| crystal | symmetry | system | observed | functional | remark | result |
|---|---|---|---|---|---|---|
| hexagonal lanthanum monotelluride | P6$_3$/mmc, No. 194 | - | LaTe (Fm-3m): volume = 32.91 Å³/atom (diffraction) | DFT-PBEsol | - | volume 33.3 Å³/atom |
| indium mononitride | - | - | bulk modulus = 144 GPa (wurtzite, X-ray diffraction) | DFT-PBEsol | - | bulk modulus 136 GPa |
| GeSiC2 | P-4m2 | -0.5% uniaxial strain along [001] | - | DFT-PBEsol | - | bulk modulus 206 GPa |
| cubic dirubidium telluride | - | -3% [001] uniaxial strain | - | DFT-r2SCAN | - | volume 51.6 Å³/atom |
| tetragonal Ti-Ag-Al compound Ti$_2$AgAl | I4/mmm, No. 139 | - | - | DFT (LDA) | - | density of states within about 0.2 eV of the Fermi level 1.273 states/eV per atom; mean Fermi velocity 3.273 10⁵ m/s; largest spin moment on one atom 0.000 μB |
| tetragonal RbSe$_2$ (rubidium selenide) | I4/mmm, No. 139 | - | - | DFT-PBEsol | - | lowest optical phonon at the zone centre (negative if imaginary) 54.77 cm⁻¹ |
| cubic TiNi$_2$B (titanium nickel boride) | Fm-3m, No. 225 | - | - | DFT-r2SCAN | - | energy of formation -0.15 eV/atom |
| cubic ordered Cs$_{0.75}$Li$_{0.25}$F | Pm-3m, No. 221 | - | - | optB88-vdW | doubtful: the cell and its end members may not have kept one structure | energy of mixing from LiF and CsF in the Fm-3m structure 293.1 meV/atom |
| B2 ruthenium monoaluminide | - | external pressure of 12 GPa | RuAl (Pm-3m) at ambient pressure: bulk modulus = 208 GPa | DFT-PBEsol | - | bulk modulus 272 GPa |
| tetragonal tantalum diantimonide | I4/mcm, No. 140 | - | - | DFT-PBEsol | - | energy of formation -0.11 eV/atom |
| tetragonal ordered AlP$_{0.5}$Sb$_{0.5}$ | P-4m2, No. 115 | external pressure of 4 GPa | - | DFT-PBE | - | volume 23.8 Å³/atom |
| 4H-Ag | P63/mmc | started as P63/mmc | Ag (fcc, Fm-3m): resistivity = 1.63 μΩ cm | DFT-PBEsol | - | phonon-limited resistivity at 300 K 1.8 μΩ cm |
| 2H-elemental silicon | - | external pressure of 8 GPa | Si (4-layer polytype, P63/mmc) at ambient pressure: band gap = 1.2 eV (optical transmission) | GW (G₀W₀@PBE) | - | computed band gap 0.73 eV |
| anatase titanium(IV) oxide | I4$_1$/amd, No. 141 | (001) biaxial strain, ε = +2% | unstrained TiO2 (I41/amd): volume = 11.36 Å³/atom (diffraction) | PET-OMat-S (machine-learned potential) | - | volume 11.9 Å³/atom |
| rhombohedral LiYSe$_2$ (lithium yttrium selenide) | R-3m, No. 166 | - | - | PET-OMAD-S (machine-learned potential) | - | volume 22.2 Å³/atom |
| cubic elemental potassium | Im-3m, No. 229 | (110) biaxial strain, ε = -0.8% | unstrained K (Im-3m): band gap = 0 eV (a metal, no gap) | DFT-PBE | - | computed band gap 0.00 eV |